{"formula": "HfGeO4", "sg": "Pnc2", "xc": "PBE", "static dielectric constant": 23.1}
{"formula": "stishovite (silica)", "case": "+2.4% uniaxial strain along [110]", "xc": "r2SCAN", "static dielectric constant": 12.0, "expt.": "unstrained SiO2 (amorphous, vitreous silica): static permittivity 3.8 (293 K)"}
{"formula": "PbSi₂C₂Sn", "sg": "P3m1", "xc": "PBE", "remark": "doubtful: it includes the strain energy of another functional's geometry", "formation energy [eV/atom]": 0.09}
{"formula": "ordered In₀.₂₅Ga₀.₂₅Al₀.₅N", "sg": "Pm", "case": "+2.25% biaxial strain in the (010) plane, other dimensions held", "xc": "PBEsol", "calculated smallest direct gap [eV]": 1.314}
{"formula": "ordered AlSe₀.₇₅S₀.₂₅", "sg": "P3m1", "case": "+3% biaxial strain in the (0001) plane", "xc": "revPBE+D3(BJ)", "calculated band gap [eV]": 0.97}
{"formula": "niobium monoxide", "sg": "Pm-3m", "case": "-1% biaxial strain in the (001) plane", "xc": "MACE-MPA-0 (machine-learned potential)", "lowest optical phonon at the zone centre (negative if imaginary) [cm⁻¹]": 49.13}
{"formula": "hafnium silicate", "sg": "I4₁md", "xc": "TPSS", "remark": "doubtful: it includes the strain energy of another functional's geometry", "formation energy [eV/atom]": -2.99, "expt.": "HfSiO4 (I41/amd): formation enthalpy -2050 kJ/mol, or -3.542 eV/atom (powder, 298 K, drop solution calorimetry)"}
{"formula": "ordered TiGa₀.₅Al₀.₅", "sg": "P4/mmm", "case": "+2.25% biaxial strain in the (001) plane", "xc": "PBEsol", "volume [Å³/atom]": 15.8}
{"formula": "ordered Ge₀.₅Si₀.₅O₂", "sg": "C2", "case": "-0.5% uniaxial strain along [001]", "xc": "PBEsol", "volume [Å³/atom]": 15.8}
{"formula": "iridium cobalt nickel silicide (IrCoNiSi₆)", "sg": "I4mm", "xc": "PBEsol", "density of states within about 0.2 eV of the Fermi level [states/eV per atom]": 0.284}
{"formula": "zirconium nitride", "sg": "P6₃/mmc", "case": "-3% biaxial strain in the (0001) plane", "xc": "optB88-vdW", "calculated band gap [eV]": 0.00, "expt.": "unstrained ZrN (phase not stated): band gap 0 eV (metallic, no gap)"}
{"formula": "CrB2", "sg": "P63/mmc", "case": "on the lattice of WB2", "xc": "PBE", "density of states within about 0.4 eV of the Fermi level [states/eV per atom]": 0.551}
{"formula": "cobalt iron selenide (CoFeSe₂)", "sg": "P-4m2", "xc": "PBE", "remark": "doubtful: it includes the strain energy of another functional's geometry", "formation energy [eV/atom]": -0.28}
{"formula": "germanium carbide", "case": "2D form, +1.6% uniaxial strain along a shortest lattice vector", "xc": "MS2", "ionization energy [eV]": 4.94}
{"formula": "SnGe₂SiS₅", "sg": "Cm", "xc": "PBE", "mean distance from the Sn site to its 6 nearest neighbours [Å]": 2.866}
{"formula": "Ag₃CuIn₈ intermetallic", "sg": "C222", "case": "-1.6% uniaxial strain along [100]", "xc": "r2SCAN", "volume [Å³/atom]": 21.6}
{"formula": "silver sulfide", "sg": "Cmcm", "case": "-1.5% biaxial strain in the (001) plane", "xc": "RPBE", "energy relative to the unstrained cell [meV/atom]": 2.063, "mean in-plane stress, positive in tension [GPa]": -1.101}
{"formula": "Ti₃Se₂O₄", "sg": "C2", "case": "+1.5% biaxial strain in the (001) plane", "xc": "PBE", "volume [Å³/atom]": 25.6}
{"formula": "Nb₄BCO₂", "sg": "P-3m1", "xc": "PBEsol", "calculated band gap [eV]": 0.00}
{"formula": "ordered Co₂Si₀.₇₅Ge₀.₂₅", "sg": "Pm", "xc": "WC", "net magnetic moment [μB/atom]": 0.16}
{"formula": "ordered CdSe₀.₅Te₀.₅", "sg": "R3m", "xc": "vdW-DF2", "calculated band gap [eV]": 0.00}
{"formula": "PHF₂", "sg": "P2₁2₁2₁", "case": "-2% biaxial strain in the (001) plane", "xc": "r²SCAN+D3(BJ)", "longest distance from F to its first shell of neighbours [Å]": 1.613, "strain normal to the (001) plane [%]": 0.620}
{"formula": "ordered Sn₀.₂₅Si₀.₇₅", "sg": "R-3m", "xc": "MACE-MPA-0 (machine-learned potential)", "shear modulus (Hill average) [GPa]": 30.63, "Young's modulus (Hill average) [GPa]": 80.38, "elastic constant C11 [GPa]": 120.4, "elastic constant C12 [GPa]": 60.27, "elastic constant C13 [GPa]": 42.42, "elastic constant C33 [GPa]": 113.3}
{"formula": "ordered CdBiS₂I₀.₅Br₀.₅", "sg": "Cm", "case": "+2.4% biaxial strain in the (001) plane", "xc": "HSE06@PBE", "calculated smallest direct gap [eV]": 2.415}